First-principles data

PET-OMAD-S (machine-learned potential) run on ZrIr2Zn (Fm-3m, cubic) finished: longitudinal sound velocity v_l (polycrystalline) = 4.560 km/s, transverse elastic wave velocity in the polycrystal = 2.173 km/s, θ_D from elastic constants = 292.8 K
PET-OMAD-S (machine-learned potential) run on rock-salt LiBr, 15 GPa finished: longitudinal sound velocity v_l (polycrystalline) = 4.909 km/s, transverse elastic wave velocity in the polycrystal = 2.596 km/s, θ_D from elastic constants = 350.1 K [measured: LiBr (Fm-3m) at ambient pressure: longitudinal speed of sound 3.621 km/s (isotropic speed), transverse speed of sound 2.072 km/s (isotropic speed); LiBr (NaCl type, Fm-3m) at ambient pressure: Debye temperature 267 K (diffraction, from X-ray Debye-Waller factors)]
PBEsol run on rock-salt PbSe (Fm-3m), at 8 GPa finished: longitudinal sound velocity v_l (polycrystalline) = 3.818 km/s, transverse elastic wave velocity in the polycrystal = 1.984 km/s, θ_D from elastic constants = 225.3 K [measured: PbSe (Fm-3m) at ambient pressure: transverse speed of sound 1750 m/s (300 K, ultrasonic pulse-echo), Debye temperature 138 K (200 K, calorimetric); PbSe (NaCl type, Fm-3m) at ambient pressure: longitudinal speed of sound 3220 m/s]
PBEsol run on BeCdSSe (P3m1), -2.25% biaxial strain in the (0001) plane finished: longitudinal sound velocity v_l (polycrystalline) = 4.696 km/s, transverse elastic wave velocity in the polycrystal = 2.389 km/s, θ_D from elastic constants = 294.4 K
PET-MAD-S 1.6+D3(BJ) (machine-learned potential) run on half-Heusler HfPtGe finished: longitudinal sound velocity v_l (polycrystalline) = 4.261 km/s, transverse elastic wave velocity in the polycrystal = 2.063 km/s, θ_D from elastic constants = 259.3 K
PBEsol run on B1 RbCl finished: longitudinal sound velocity v_l (polycrystalline) = 3.111 km/s, transverse elastic wave velocity in the polycrystal = 1.710 km/s, θ_D from elastic constants = 173.5 K [measured: longitudinal speed of sound 3.07 km/s (rock salt, 298 K, Hill average from single-crystal stiffnesses, ultrasonic pulse), transverse speed of sound 1.65 km/s (298 K), Debye temperature 165 K (calorimetric, low-temperature limit)]
PBEsol run on diamond-cubic Ge (Fd-3m), at 1 GPa finished: longitudinal sound velocity v_l (polycrystalline) = 5.080 km/s, transverse elastic wave velocity in the polycrystal = 3.032 km/s, θ_D from elastic constants = 354.0 K [measured: Ge (Fd-3m) at ambient pressure: longitudinal speed of sound 5400 m/s, or 5.4 km/s (low frequency), transverse speed of sound 3.1 km/s (293 K); Ge (diamond structure, Fd-3m) at ambient pressure: Debye temperature 370 K (approximate value)]
PBEsol run on Ca3NSb (Pm-3m), +2.4% uniaxial strain along [001] finished: longitudinal sound velocity v_l (polycrystalline) = 5.794 km/s, transverse elastic wave velocity in the polycrystal = 3.686 km/s, θ_D from elastic constants = 427.4 K
PBEsol run on ScAlN2 (R3m, rhombohedral), under uniaxial strain of +0.8% in the [1-100] direction finished: longitudinal sound velocity v_l (polycrystalline) = 8.464 km/s, transverse elastic wave velocity in the polycrystal = 4.123 km/s, θ_D from elastic constants = 596.3 K
PBE run on Na4H3F (Pm-3m) finished: longitudinal sound velocity v_l (polycrystalline) = 5.755 km/s, transverse elastic wave velocity in the polycrystal = 3.553 km/s, θ_D from elastic constants = 486.3 K
PBEsol run on NbVIr6 (Fm-3m, cubic) finished: longitudinal sound velocity v_l (polycrystalline) = 5.892 km/s, transverse elastic wave velocity in the polycrystal = 3.488 km/s, θ_D from elastic constants = 475.3 K
PBEsol run on zinc-blende SnGe, biaxial ε_∥ = -0.8%, (001) plane finished: longitudinal sound velocity v_l (polycrystalline) = 4.143 km/s, transverse elastic wave velocity in the polycrystal = 2.345 km/s, θ_D from elastic constants = 254.9 K
PBEsol run on L12 LaSn3 (Pm-3m, cubic) finished: longitudinal sound velocity v_l (polycrystalline) = 3.721 km/s, transverse elastic wave velocity in the polycrystal = 2.056 km/s, θ_D from elastic constants = 228.8 K [measured: Debye temperature 205 K (calorimetric, experimental value quoted from Bucher et al.)]
PET-OMAD-S (machine-learned potential) run on LiMgRhSn (F-43m) finished: longitudinal sound velocity v_l (polycrystalline) = 4.741 km/s, transverse elastic wave velocity in the polycrystal = 2.538 km/s, θ_D from elastic constants = 335.4 K
PET-MAD-S 1.6 (machine-learned potential) run on NbIr3 (Pm-3m) finished: longitudinal sound velocity v_l (polycrystalline) = 5.344 km/s, transverse elastic wave velocity in the polycrystal = 3.259 km/s, θ_D from elastic constants = 436.1 K
PET-OMAD-S (machine-learned potential) run on Si7Ge (P-43m, cubic) finished: longitudinal sound velocity v_l (polycrystalline) = 7.404 km/s, transverse elastic wave velocity in the polycrystal = 4.238 km/s, θ_D from elastic constants = 513.8 K
PBEsol run on ZnO (F-43m), -1.5% uniaxial strain along [111] finished: longitudinal sound velocity v_l (polycrystalline) = 5.906 km/s, transverse elastic wave velocity in the polycrystal = 2.573 km/s, θ_D from elastic constants = 380.9 K [measured: unstrained ZnO (P63mc): longitudinal speed of sound 6.33 km/s, transverse speed of sound 2.945 km/s (300 K), Debye temperature 440 K (calorimetric, adiabatic calorimetry below 20 K)]
PET-OMAD-S (machine-learned potential) run on ScPd2Sn (Fm-3m, cubic), using the YPd2Sn cell parameters finished: longitudinal sound velocity v_l (polycrystalline) = 3.783 km/s, transverse elastic wave velocity in the polycrystal = 1.786 km/s, θ_D from elastic constants = 225.3 K [measured: unstrained ScPd2Sn (cubic L21 Heusler, Fm-3m): Debye temperature 277 K (ceramic, calorimetric, relaxation calorimetry)]
PBEsol run on ScInN2 (R-3m, rhombohedral), shear strain of +3.6% between the [0001] and [1-100] directions finished: longitudinal sound velocity v_l (polycrystalline) = 7.200 km/s, transverse elastic wave velocity in the polycrystal = 4.084 km/s, θ_D from elastic constants = 593.6 K
PET-OMAD-S (machine-learned potential) run on gamma-MgAgSb, 3 GPa finished: longitudinal sound velocity v_l (polycrystalline) = 3.924 km/s, transverse elastic wave velocity in the polycrystal = 1.661 km/s, θ_D from elastic constants = 200.8 K [measured: MgAgSb (I-4c2) at ambient pressure: longitudinal speed of sound 3.36 km/s, transverse speed of sound 1.715 km/s]
PBEsol run on ZrPtGe (F-43m), +2% biaxial strain in the (111) plane finished: longitudinal sound velocity v_l (polycrystalline) = 4.708 km/s, transverse elastic wave velocity in the polycrystal = 2.462 km/s, θ_D from elastic constants = 303.9 K
PET-OMAD-S (machine-learned potential) run on cubic KTaO3, 4 GPa finished: longitudinal sound velocity v_l (polycrystalline) = 7.250 km/s, transverse elastic wave velocity in the polycrystal = 4.180 km/s, θ_D from elastic constants = 596.8 K [measured: KTaO3 (cubic perovskite, Pm-3m) at ambient pressure: Debye temperature 594 K (from elastic constants)]
PET-OMAD-S (machine-learned potential) run on BeTe (F-43m), at 2 GPa finished: longitudinal sound velocity v_l (polycrystalline) = 4.751 km/s, transverse elastic wave velocity in the polycrystal = 2.741 km/s, θ_D from elastic constants = 326.1 K
PET-OMat-S (machine-learned potential) run on rock-salt ScN finished: longitudinal sound velocity v_l (polycrystalline) = 9.698 km/s, transverse elastic wave velocity in the polycrystal = 5.993 km/s, θ_D from elastic constants = 871.1 K [measured: Debye temperature 721 K]
PBEsol run on Al3BN4 (P-43m) finished: longitudinal sound velocity v_l (polycrystalline) = 11.32 km/s, transverse elastic wave velocity in the polycrystal = 6.617 km/s, θ_D from elastic constants = 1041 K
PBEsol run on c-BP, under uniaxial strain of -2% in the [111] direction finished: longitudinal sound velocity v_l (polycrystalline) = 11.48 km/s, transverse elastic wave velocity in the polycrystal = 7.401 km/s, θ_D from elastic constants = 1077 K [measured: unstrained BP (adamantine, F-43m): Debye temperature 975 K (single crystal)]
PBEsol run on rock-salt CsF (Fm-3m, cubic) finished: longitudinal sound velocity v_l (polycrystalline) = 2.919 km/s, transverse elastic wave velocity in the polycrystal = 1.516 km/s, θ_D from elastic constants = 169.6 K [measured: Debye temperature 245 K (from measurements near half the Debye temperature)]
PET-OMAD-S (machine-learned potential) run on rock-salt HfN (Fm-3m, cubic), 12 GPa finished: longitudinal sound velocity v_l (polycrystalline) = 6.056 km/s, transverse elastic wave velocity in the polycrystal = 3.489 km/s, θ_D from elastic constants = 520.8 K [measured: HfN (NaCl type, Fm-3m) at ambient pressure: Debye temperature 291 K (298 K, diffraction, X-ray Debye-Waller factors)]
PET-OMAD-S (machine-learned potential) run on A15 Ta3Au finished: longitudinal sound velocity v_l (polycrystalline) = 4.013 km/s, transverse elastic wave velocity in the polycrystal = 1.957 km/s, θ_D from elastic constants = 252.9 K
PET-OMAD-S (machine-learned potential) run on CdAu3 (Pm-3m) finished: longitudinal sound velocity v_l (polycrystalline) = 3.056 km/s, transverse elastic wave velocity in the polycrystal = 1.060 km/s, θ_D from elastic constants = 138.2 K
PET-OMAD-S (machine-learned potential) run on rock-salt MgSe finished: longitudinal sound velocity v_l (polycrystalline) = 5.307 km/s, transverse elastic wave velocity in the polycrystal = 3.157 km/s, θ_D from elastic constants = 382.1 K
MACE-MPA-0 (machine-learned potential) run on rock-salt LuS finished: longitudinal sound velocity v_l (polycrystalline) = 4.393 km/s, transverse elastic wave velocity in the polycrystal = 2.341 km/s, θ_D from elastic constants = 288.2 K